DFT results

* In3GaBi4 (I-42m): GGA-PBEsol lattice constant a 6.818 Å, lattice constant c 9.771 Å, density 9.140 g/cm³, mean distance to the nearest neighbour 3.021 Å, shortest distance between two atoms 2.969 Å
* α-Co2Si: GGA-PBE lattice constant a 4.882 Å, lattice constant b 3.712 Å, lattice constant c 7.041 Å [measured: a = 4.918, b = 3.738, c = 7.109 Å (diffraction, on the paper's own axes)]